[HSE06@PBE] ZnIn2Se2Te2 (C2): computed band gap = 1.30 eV
[B3LYP] WTeMo2O12 (P4), -1.5% (100) biaxial strain: computed band gap = 2.25 eV
[HSE06@PBE] cubic perovskite lead hafnate: computed band gap = 3.54 eV; vs expt.: PbHfO3 (perovskite, Pbam): band gap 3.4 eV (optical measurement)
[HSE06@PBE] Hg2Zn2S3Se (P3m1): computed band gap = 1.17 eV
[PBEsol] GdYN2 (P4/mmm): computed band gap = 0.00 eV
[PBE] VSiC2 (P3m1), ferromagnetic (0001) sheets with alternating magnetization: computed band gap = 0.00 eV
[PBEsol] Si3Ge2Sn (P3m1), uniaxial strain ε = +1% along [1-100]: computed band gap = 0.00 eV
[TPSS] SrAl2NbO6 (R32): computed band gap = 0.00 eV
[HSE06@PBE] MoO2Br2, sheet, +0.5% biaxial strain in its plane: computed band gap = 2.76 eV
[r2SCAN] HgAlGaSe4 (I-4): computed band gap = 1.79 eV
[r²SCAN+D3(BJ)] cristobalite-type boron phosphate (I-4), +0.75% (001) biaxial strain: computed band gap = 8.33 eV
[PBE] ZrTi (Pm-3m), at p = 10 GPa: computed band gap = 0.00 eV
[PBE] BTaC2 (P63mc): computed band gap = 0.00 eV
[PBE+D4] AgZn3 (P-6m2), +3.6% (0001) biaxial strain, out-of-plane dimension fixed: computed band gap = 0.00 eV; vs expt.: unstrained Ag0.25Zn0.75 (alloy, P63/mmc): band gap 0 eV (a metal, no gap)
[RPBE] Cs3LuCl3Br3 (R3m): computed band gap = 4.71 eV
[mBJ] Co4GeSi3 (R3), +2% (0001) biaxial strain: computed band gap = 0.00 eV